L10 PtMn by PBEsol (remark: not the ground state) => cell volume per atom 14.5 Å3/atom; vs observed: volume = 14.66 Å³/atom (diffraction)
KSbO2 [R-3m, rhombohedral] by RPBE (remark: without LO-TO splitting) => highest optical phonon frequency at Γ 374 cm⁻¹
MnNi4Co5 [P3m1], +1.5% uniaxial strain along [1-100] by PBEsol => mean ε_trans -0.410 %
NbMnP [Pnma, orthorhombic], uniaxial [010] strain of -1% by PBE => unit-cell edge length a 6.199 Å, unit-cell parameter b 3.540 Å, lattice parameter c 7.183 Å, mass density 7.536 g/cc, mean NN distance 2.389 Å, shortest center-to-vertex distance in the Mn coordination polyhedron 2.291 Å; vs observed: NbMnP (orthorhombic Pnma): a = 6.166, b = 3.533, c = 7.22 Å (9 K, Pnma setting, diffraction, on the paper's own axes)